First-principles data

MS2 run on Sn₃Sr (Pm-3m) (remark: doubtful) finished: density of states within about 0.2 eV of the Fermi energy = 0.372 states/eV per atom, average vF = 4.994 10⁵ m/s
MS2 run on TaFeBa₂O₆ (P4/mmm) (remark: not the ground state) finished: density of states within about 0.2 eV of the Fermi energy = 0.170 states/eV per atom, spin polarization P close to the Fermi level = -68.33 %, largest atomic spin magnetic moment = 3.892 Bohr magnetons
DFT (r2SCAN) run on CdSbSnBr (Pmmn), uniaxial ε_[010] = +1.5%, ε⊥ = 0 finished: density of states within about 0.2 eV of the Fermi energy = 0.248 states/eV per atom
DFT (LDA) run on Hf₃C₂ (P6₃/mmc) finished: density of states within about 0.2 eV of the Fermi energy = 0.258 states/eV per atom
DFT (PBEsol) run on ReZnS₄ (P2/m), under an applied pressure of 12 GPa finished: density of states within about 0.2 eV of the Fermi energy = 0.432 states/eV per atom
revPBE run on SnSi₄C₂Ge₃ (Cm) finished: density of states within about 0.2 eV of the Fermi energy = 0.115 states/eV per atom
DFT (PBE) run on ReNbS₂Se₂ (R3m), +2% biaxial strain parallel to (0001) (remark: doubtful: the average over energy may be far from the value at the Fermi level itself, and can even change the other way) finished: density of states within about 0.2 eV of the Fermi energy = 0.657 states/eV per atom
DFT (r2SCAN) run on MoPtSeTe₃, two-dimensional (2D) nanosheet finished: density of states within about 0.2 eV of the Fermi energy = 0.635 states/eV per atom
DFT (r2SCAN) run on GaBC (P-6m2), fixed AlBC cell finished: density of states within about 0.2 eV of the Fermi energy = 0.174 states/eV per atom, average vF = 10.85 10⁵ m/s
GFN1-xTB (tight binding) run on CSi7 (Cm), -1.5% biaxial strain in the (001) plane finished: density of states within about 0.2 eV of the Fermi energy = 0.038 states/eV per atom, strain energy per atom = 4.890 meV/atom, ⟨σ∥⟩ (tension positive) = -2.794 GPa
SCAN run on CuPt (P3m1), +2.25% biaxial strain parallel to (0001) finished: density of states within about 0.2 eV of the Fermi energy = 0.590 states/eV per atom
RPBE run on fcc Ni finished: density of states within about 0.2 eV of the Fermi energy = 1.665 states/eV per atom, average vF = 2.806 10⁵ m/s, spin polarization P close to the Fermi level = -80.29 %, largest atomic spin magnetic moment = 0.647 Bohr magnetons; vs measured: ordered moment = 0.62 μB (for Ni, neutron scattering)
DFT (PBEsol) run on Al₃N₂As (P3m1) finished: density of states within about 0.2 eV of the Fermi energy = 0.182 states/eV per atom
DFT (r2SCAN) run on Zr₃WSi₄ (Pm), fixed WTi₃Si₄ cell finished: density of states within about 0.2 eV of the Fermi energy = 0.413 states/eV per atom
DFT (PBEsol) run on AlZr₂C MAX phase (P6₃/mmc), -3% (0001) biaxial strain, out-of-plane dimension fixed finished: density of states within about 0.2 eV of the Fermi energy = 0.408 states/eV per atom, strain energy per atom = 34.86 meV/atom, ⟨σ∥⟩ (tension positive) = -11.45 GPa
DFT (r2SCAN) run on NiAs-type NiSe, under an applied pressure of 5 GPa finished: density of states within about 0.2 eV of the Fermi energy = 0.611 states/eV per atom, average vF = 4.187 10⁵ m/s
DFT (PBEsol) run on PtCo2NiB4 (Pm) finished: density of states within about 0.2 eV of the Fermi energy = 0.521 states/eV per atom
DFT (PBE) run on MnCo2NiB2 (Cm) finished: density of states within about 0.2 eV of the Fermi energy = 0.997 states/eV per atom, spin polarization P close to the Fermi level = -24.62 %, largest atomic spin magnetic moment = 1.852 Bohr magnetons
DFT (PBE) run on AlNb₂C MAX phase (P6₃/mmc) finished: density of states within about 0.2 eV of the Fermi energy = 0.396 states/eV per atom
RPBE run on beta-brass (ZnCu) (Pm-3m) finished: density of states within about 0.2 eV of the Fermi energy = 0.251 states/eV per atom, average vF = 13.58 10⁵ m/s
DFT (LDA) run on Ni₂Ge (P6₃/mmc), under an applied pressure of 6 GPa finished: density of states within about 0.2 eV of the Fermi energy = 0.583 states/eV per atom
WC run on HfVCN (R3m), -0.5% biaxial strain parallel to (0001) finished: density of states within about 0.2 eV of the Fermi energy = 0.426 states/eV per atom, average vF = 4.176 10⁵ m/s, strain energy per atom = 0.752 meV/atom, ⟨σ∥⟩ (tension positive) = -2.890 GPa
DFT (PBE) run on ZnNi₂PdSb₄ (P2/m), -1.5% biaxial strain parallel to (100) finished: density of states within about 0.2 eV of the Fermi energy = 0.402 states/eV per atom, strain energy per atom = 4.725 meV/atom, ⟨σ∥⟩ (tension positive) = -2.474 GPa
DFT (PBE) run on MnS (P6₃/mmc) (remark: doubtful) finished: density of states within about 0.2 eV of the Fermi energy = 0.068 states/eV per atom
DFT (PBEsol) run on AlMn₆Ge (P4/mmm) (remark: not the ground state) finished: density of states within about 0.2 eV of the Fermi energy = 1.244 states/eV per atom, spin polarization P close to the Fermi level = 36.94 %, largest atomic spin magnetic moment = 1.748 Bohr magnetons
WC run on Nb2MnFe (P4/mmm) finished: density of states within about 0.2 eV of the Fermi energy = 0.796 states/eV per atom, spin polarization P close to the Fermi level = 50.13 %, largest atomic spin magnetic moment = 1.153 Bohr magnetons
vdW-DF-cx run on CuO (P4₂/mmc), +3% (001) biaxial strain, out-of-plane dimension fixed finished: density of states within about 0.2 eV of the Fermi energy = 0.540 states/eV per atom, average vF = 3.071 10⁵ m/s, strain energy per atom = 15.65 meV/atom, ⟨σ∥⟩ (tension positive) = 7.523 GPa
SCAN run on rock-salt SnSb (Fm-3m), -1% uniaxial strain along [001] finished: density of states within about 0.2 eV of the Fermi energy = 0.432 states/eV per atom, average vF = 14.18 10⁵ m/s, strain energy per atom = 1.359 meV/atom, uniaxial stress σ (positive in tension) = -1.498 GPa
DFT (PBEsol) run on CoMnY₂O₆ (P-6m2), +2% (11-20) biaxial strain, out-of-plane dimension fixed (remark: not the ground state) finished: density of states within about 0.2 eV of the Fermi energy = 0.453 states/eV per atom, spin polarization P close to the Fermi level = -68.53 %, largest atomic spin magnetic moment = 3.062 Bohr magnetons, strain energy per atom = 11.60 meV/atom, ⟨σ∥⟩ (tension positive) = 7.412 GPa
PBE+rVV10L run on TiRu3Al6 (Amm2), +2% biaxial strain in the (010) plane finished: density of states within about 0.2 eV of the Fermi energy = 0.436 states/eV per atom
DFT (PBE) run on Sn₃Si₂C₃ (Amm2), under an applied pressure of 6 GPa finished: density of states within about 0.2 eV of the Fermi energy = 0.386 states/eV per atom
r2SCAN+rVV10 run on KAsTe2 (P4/mbm) finished: density of states within about 0.2 eV of the Fermi energy = 0.634 states/eV per atom